{"formula": "Zn5S2Se3", "sg": "Imm2", "xc": "PBEsol+D3(BJ)", "calculated band gap [eV]": 1.66, "expt.": "ZnS0.4Se0.6 (alloy, F-43m): band gap = 2.83 eV (film, optical transmittance)"}
{"formula": "Cd4Te3S", "sg": "P-43m", "xc": "r2SCAN", "volume [Å³/atom]": 32.6}
{"formula": "B2NSb", "sg": "R3m", "xc": "LDA", "volume [Å³/atom]": 11.7}
{"formula": "Al3P2As", "sg": "I-4m2", "case": "(001) plane strained biaxially by +3%", "xc": "HLE16", "calculated smallest direct gap [eV]": 2.606}